Computed values

## HfWO5 in I4mm, at 9 GPa
DFT-PBEsol results
cell volume per atom: 17.6 Å³/atom

## cubic CsPbF3 in Pm-3m, +1.5% biaxial strain in the (001) plane, other dimensions held
PBE+D3 results
calculated smallest valence-to-conduction band gap at the same k-point: 2.933 eV

## sulvanite-type Cu3TaSe4 in P-43m, -1% uniaxial strain along [111]
DFT-PBE results
cell length a: 5.710 Å
theoretical density: 6.131 g/cc
mean distance to the closest neighbouring atom: 2.461 Å
shortest Ta nearest-neighbour distance: 2.460 Å
maximum first-shell Ta–neighbour separation r_max: 2.461 Å
experiment: unstrained Cu3TaSe4 (P-43m): a = 5.661 Å (single crystal, 298 K, single-crystal X-ray diffraction)

## trigonal WMoS3Se in P3m1, no. 156, -1.2% (0001) biaxial strain
GW (G0W0@PBE) results
calculated smallest valence-to-conduction band gap at the same k-point: 2.104 eV

## tetragonal Ba2CaWS6 in I4/m, no. 87
DFT-PBE results
remark: doubtful: it includes the strain energy of another functional's geometry
E_form: -1.38 eV/atom

## trigonal Ta4NiS8 in P-3m1, no. 164
DFT (LDA) results
density of states within about 0.4 eV of the Fermi energy: 0.569 states/eV per atom

## trigonal ordered NbS0.75Se1.25 in P3m1, no. 156, +1.5% (0001) biaxial strain
PBE+D3(BJ) results
strain perpendicular to the (0001) plane: -0.596 %

## monoclinic Ir2Ni6GeSi7 in Pm, no. 6
SevenNet-l3i5 (machine-learned potential) results
G_VRH: 50.59 GPa
Hill Young's modulus EH: 138.7 GPa
Poisson's ratio (Hill): 0.371
polycrystalline longitudinal sound velocity: 5.536 km/s
aggregate shear-wave velocity VS: 2.509 km/s
Debye temperature derived from elastic moduli: 358.3 K

## cubic ZrNi4Zn in F-43m, no. 216, uniaxial strain ε = +0.8% along [001]
DFT-PBEsol results
density of states within about 0.2 eV of the Fermi energy: 0.619 states/eV per atom
E(ε) − E(0): 0.348 meV/atom
axial stress under uniaxial loading (tensile positive): 1.373 GPa

## cubic germanium telluride
WC results
calculated VBM–CBM gap: 0.36 eV
experiment: GeTe (R3m): optical gap 0.8 eV (crystalline, approximate absorption edge, probably Burstein-shifted above the true gap)

## ordered AlSe0.5S0.5, 2D sheet
HSEsol results
VBM depth below vacuum: 6.62 eV

## AgCuNiSn in Pmn21
rev-vdW-DF2 results
density of states within about 0.2 eV of the Fermi energy: 0.425 states/eV per atom

## tetragonal LaCuTi2O6 in P4/mmm, no. 123
DFT-PBE results
remark: doubtful
electron effective mass: 0.65 m_e

## rhombohedral YAlO3 (yttrium orthoaluminate) in R-3c, no. 167, +3% (0001) biaxial strain
DFT-PBE results
remark: without LO-TO splitting
highest phonon wavenumber at q = 0 (without LO–TO splitting): 683 cm⁻¹

## orthorhombic Co2Cr3MnC4 in Cmcm, no. 63
DFT-PBE results
cell volume per atom: 8.8 Å³/atom

## MgZnO2 in R-3m, -1.5% uniaxial strain along [11-20]
rigid-ion Morse (force field) results
cell volume per atom: 9.2 Å³/atom

## orthorhombic SnGeSi2O8 in Cmm2, no. 35, -0.8% (100) biaxial strain
DFT-PBEsol results
hole effective mass (harmonic mean over directions): 1.357 m_e
E(ε) − E(0): 2.645 meV/atom
average in-plane stress (tensile positive): -5.309 GPa

## Sr2TiSnO6 in P4/mmm, P4/mmm order with 33% unlike pairs
DFT (r2SCAN) results
remark: doubtful: it includes the strain energy of another functional's geometry
ΔE relative to the Fm-3m configuration: 8.360 meV/atom

## ScIn3O6 in R3
DFT-PBE results
E_form: -2.02 eV/atom

## Al2O3 in R-3
rSCAN results
calculated VBM–CBM gap: 6.94 eV
experiment: Al2O3 (R-3c): band gap 8.8 eV

## SnSSe, 2D sheet
HSE06@PBE results
calculated VBM–CBM gap: 1.63 eV

## orthorhombic GeSb2Se2Te2 in Imm2, no. 44, pressure: 2 GPa
DFT-PBEsol results
cell volume per atom: 27.4 Å³/atom

## tetragonal MnFeAl2 in P4/mmm, no. 123, uniaxial strain ε = -0.5% along [100]
optB86b-vdW results
density of states within about 0.2 eV of the Fermi energy: 0.794 states/eV per atom
mean magnitude of the group velocity on the Fermi surface: 2.688 10⁵ m/s
spin polarization around the Fermi energy: -56.15 %
max. atomic spin moment ms: 2.136 Bohr magnetons

## orthorhombic Li3SnC2 in Imm2, no. 44, pressure: 4 GPa
DFT-PBE results
maximum first-shell Li–neighbour separation r_max: 2.287 Å
dilatation ΔV/V: -12.53 %

## Pt5S4 in P21/c
GFN1-xTB (tight binding) results
lowest q = 0 optical phonon frequency ν_opt (minus sign if imaginary): 38.94 cm⁻¹

## tetragonal RbNaMgF4 in P4/mmm, no. 123
DFT-PBEsol results
lowest q = 0 optical phonon frequency ν_opt (minus sign if imaginary): -142.0 cm⁻¹

## ZrRuN in Pmn21
MACE-MPA-0 (machine-learned potential) results
bulk modulus: 169 GPa

## Nb4Te3SSe4, 2D sheet
DFT (LDA) results
remark: doubtful
workfunction: 5.20 eV

## tetragonal Ca2TiRuO6 in I4/m, no. 87, lattice fixed to that of Sr2TiRuO6
DFT-PBE results
magnetic moment: 0.20 Bohr magnetons per atom

## tetragonal ordered GaSb0.5As0.5 in P-4m2, no. 115, +1.12% [100]/[001] shear strain
PET-MAD-S 1.6 (machine-learned potential) results
E(ε) − E(0): 0.575 meV/atom
shearing stress: 0.581 GPa

## monoclinic ordered HfSe1.75Te0.25 in Cm, no. 8
DFT-PBEsol results
cell volume per atom: 25.3 Å³/atom

## rhombohedral antimony, +1% (0001) biaxial strain
DFT (LDA) results
E(ε) − E(0): 1.733 meV/atom
average in-plane stress (tensile positive): 1.001 GPa